Q: What does PET-OMAD-S (machine-learned potential) give for α-GeSe [#62] (remark: doubtful: it includes the strain energy of another functional's geometry)?
A: The formation energy is -0.22 eV per atom.
Experiment gives it a formation enthalpy of -50.3 kJ/mol (298.15 K, fluorine combustion calorimetry).

Q: What does rev-vdW-DF2 give for hexagonal CdHfRb2Se4 [#187] (under biaxial strain of -0.75% in the (0001) plane)?
A: The calculated band gap is 0.00 eV.

Q: What does PBE+D3(BJ) give for Sb2Te3 [R-3m] (+2% biaxial strain in the (0001) plane)?
A: The volume is 32.0 Å³ per atom.
In experiments on unstrained Sb2Te3 (R-3m), the volume is 31.24 Å³/atom (diffraction).

Task: estimate the DFT-r2SCAN result for tetragonal Cd2CuGaS4 [#121] (under biaxial strain of -3.6% in the (100) plane) (remark: without LO-TO splitting).
Answer: highest zone-center phonon 341 cm⁻¹

Q: What does DFT-PBEsol give for rhombohedral BiCsF4 [#166] (remark: doubtful: two programs disagree under PBEsol)?
A: The lowest optical phonon at the zone centre (negative if imaginary) is -44.52 cm⁻¹.

Task: estimate the DFT-r2SCAN result for PdNi3GeSi3 [Pm] (+2% biaxial strain in the (100) plane, other dimensions held).
Answer: mean distance to the nearest neighbour 2.329 Å, shortest distance from Ge to its first shell of neighbours 2.432 Å and longest distance from Ge to its first shell of neighbours 2.751 Å

Task: estimate the PBE+D3(BJ) result for hexagonal Al2SSe [#187] ((0001) plane strained biaxially by -3.6%, remaining dimensions unchanged) (remark: without LO-TO splitting).
Answer: highest zone-center phonon 510 cm⁻¹

Task: estimate the DFT-PBE result for trigonal PbS6Sr2Zr [#164] (at p = 4.5 GPa).
Answer: density of states within about 0.2 eV of the Fermi level 0.188 states/eV per atom

Task: estimate the DFT-r2SCAN result for hexagonal AlTi [#187].
Answer: density of states within about 0.2 eV of the Fermi level 1.158 states/eV per atom and mean Fermi velocity 3.173 10⁵ m/s

Task: estimate the rev-vdW-DF2 result for monoclinic AlGaInP3 [#8] (under biaxial strain of -0.8% in the (100) plane).
Answer: electron effective mass 0.35 electron masses

Q: What does rSCAN give for orthorhombic CGe2Si [#25]?
A: The calculated band gap is 0.00 eV.

Task: estimate the DFT-r2SCAN result for hexagonal Co6TaW [#187].
Answer: density of states within about 0.2 eV of the Fermi level 0.435 states/eV per atom, spin polarisation near the Fermi level -30.16 % and largest spin moment on one atom 0.737 μB